Simulation summary

B1WC predicts that LaTlSSe (P-6m2) has a calculated energy gap of 2.49 eV.
r2SCAN predicts that Al₂GaB₂P₅ (R3m) has a directional harmonic mean hole mass ⟨1/m_h*⟩⁻¹ of 0.354 m0.
As measured, unstrained Gd2Si2O7 (P-1) has a volume of 12.29 Å³/atom (diffraction). rigid-ion Morse (force field) predicts that Gd2Si2O7 (C2/m) (+1.5% biaxial strain in the (100) plane) has a mean atomic volume of 13.8 Å^3/atom.
SCAN predicts that Hg₄S₃Te (P4̄m2) (remark: doubtful: it includes the strain energy of another functional's geometry) has an enthalpy of formation of -0.15 eV/atom.